Crystal; Space group; lab value; Theory; Result
Cd₃Se₂Br₂; P4̄m2; -; r2SCAN+D4, averaged at 300 K; direction-averaged hole mass 1.06 m0
TlTeO₂F; Cm; -; r²SCAN; calculated band gap 2.53 eV
Pb₂Ag₂Cs₃Cl₉; Cmce; -; r²SCAN; E_f -1.54 eV per atom
Al₂CoLi₂Si; P3̄m1; -; r²SCAN; "density 3.49 g/cm^3; formation energy with respect to competing phases 183 meV/atom; atomisation energy per atom 3.47 eV per atom; total density of states (TDOS) at EF 0.26 per eV per atom"
BiSbP₂O₈; Pm; -; r²SCAN; "density 5.27 g/cm^3; formation energy with respect to competing phases 5 meV/atom; atomisation energy per atom 4.91 eV per atom"
Ir₂SrBa₃; P3̄m1; -; r²SCAN; "bandwidth of hyperbolic dispersion 0.00 eV; C* (CIE L*C*h) 4; L* value 66; a* -4; b* component in CIE L*a*b* color space 0.00; lowest plasma energy Ep over electric-field directions 1.63 eV"
TaTiInO₆; P2₁/c; -; HSE06; total magnetic moment per atom 0.00 μB/atom
RaB2S4; C2/c; -; HSE06; calculated band gap 3.68 eV
AgCNO; Cmcm; optical gap 4.0 eV (optical); r2SCAN+rVV10; calculated band gap 2.19 eV
Al₂S₃; R3̄c; -; r²SCAN; total (electronic + ionic) dielectric constant 14.4
AuLi₄N; R3̄m; -; r2SCAN+rVV10; E_f -0.39 eV per atom
NbAgO₃; R3̄; NbAgO3 (Pbcm): volume 12.15 Å³/atom (292 K, diffraction); r²SCAN; volume 13.5 Å³/atom
GaLu₃O₆; R3̄; -; r²SCAN; E_f -3.40 eV per atom
SnZnLa₂O₆; P2₁/c; -; r²SCAN; "minimum eigenvalue of the hole effective-mass tensor 0.84 m0; hole effective mass in the heaviest direction 4.31 m0; valence-band DOS effective mass 2.29 m0; vertical energy spacing from the valence band edge to the next band below 0.09 eV; minimum splitting between the top two valence bands near the VBM 0.00 eV; magnitude of the exchange splitting of the valence band edge 0.00 eV"
Li3PdH4; Pm-3m; -; r²SCAN; volume 7.6 Å³/atom
Al₂Mo₃Ti₃; R32; -; r2SCAN+rVV10; "majority-minus-minority spin polarisation of the current 5 %; vF 2.13 10⁵ m/s; smallest unscreened plasma frequency for any polarisation direction 2.59 eV; ρλ 15.9 10⁻¹⁶ Ω m²; resistivity times electron mean free path along the axis where the product is smallest 12.9 10⁻¹⁶ Ω m²; ρ0λ along the worst transport axis 17.9 10⁻¹⁶ Ω m²"